Formula & Symmetry & Case & Functional & Remark & Result & experimental value \\
\hline
argutite (GeO2) & - & (100) facet, 6.6 Å thin film & rigid-ion Morse (force field) & - & E_surf 2.1 J/m2 & - \\
Hg2Cu2AuNaI8 & F222, No. 22 & - & GGA-PBEsol & - & effective mass of electrons 0.17 m₀ & - \\
tetragonal TiSrO3 & - & - & DFT-LDA & - & V/N 11 Å3/atom & volume = 11.84 Å³/atom (diffraction) \\
(100) Si3CGe2 surface & Imm2, No. 44 & 9.0 Å thin film & GGA-PBEsol & - & electron affinity χ 4.8 eV & - \\
(110) rock-salt SnSe surface & - & 18.9 Å thin film & r2SCAN+rVV10 & doubtful: it includes the strain energy of another functional's geometry & E_surf 0.5 J/m2 & - \\
MoHf3C4 & R-3m, No. 166 & neutral carbon vacancy (next to 6 Hf), relative to the pure elements, supercell of 32 atoms & MACE-MPA-0 (machine-learned potential) & - & formation energy 1.4 eV & - \\
Mo & - & substitutional tungsten impurity, 1 of 32 replaced & rev-vdW-DF2 & doubtful: it includes the strain energy of another functional's geometry & substitutional energy 0.0 eV & - \\
Sb2Te3 & R-3m, No. 166 & - & PBE+D3(BJ) & - & a 4.279 Å; c lattice constant 29.70 Å; theoretical density 6.624 g cm⁻³; mean nearest-neighbour distance 3.037 Å; mean interlayer distance 9.900 Å & a = 4.258, c = 30.516 Å (tellurantimony), density = 6.29 g/cm³ (solid at its melting point) \\
(100) GaSb surface & I-4m2, No. 119 & 10.9 Å thin film & GGA-PBEsol & - & vacuum work function 4.4 eV & GaSb (F-43m): work function = 4 eV (single crystal, (100) face, p-type) \\
TiWCo4 & P-6m2 & - & MACE-MPA-0 (machine-learned potential) & - & Hill-averaged shear modulus G_H 73.81 GPa; polycrystalline Young's modulus (Hill) 196.8 GPa; elastic tensor component C11 328.0 GPa; elastic tensor component C12 151.4 GPa; elastic tensor component C13 132.2 GPa; elastic tensor component C33 288.9 GPa & - \\
(100) MoW2Ge2Si4 surface & Fmm2, No. 42 & 9.2 Å thin film & GGA-PBEsol & - & E_surf 2.3 J/m2 & - \\
GaAl2P2As & P3m1 & neutral Cu interstitial, 24-atom cell, from the pure elements & GGA-PBEsol & - & formation energy 1.6 eV & - \\